Simulation summary

At the r2SCAN level, NbRuB3 (Cmcm) shows a volume per atom of 9.4 A^3/atom.
According to r2SCANh, Sr4Hf3O10 (Cmce) has a volume per atom of 15.6 A^3/atom.
At the r2SCAN+U level, Li3Ni5O10 (P1) shows a volume per atom of 9.2 A^3/atom.
At the r2SCAN level, Ti3Sn7O20 (Cmmm) shows a volume per atom of 11.6 A^3/atom.
At the r2SCAN level, InGeO3 (P-31m) shows a volume per atom of 14.6 A^3/atom.
At the r2SCAN level, AcGaO3 (R-3c) shows a volume per atom of 12.3 A^3/atom.
At the r2SCAN level, V9O22 (P2_1/m) shows a volume per atom of 12.2 A^3/atom.
At the r2SCAN level, GeSe (R-3m) shows a volume per atom of 25.1 A^3/atom. In experiments on GeSe (Pnma), the volume is 22.91 Å³/atom (diffraction).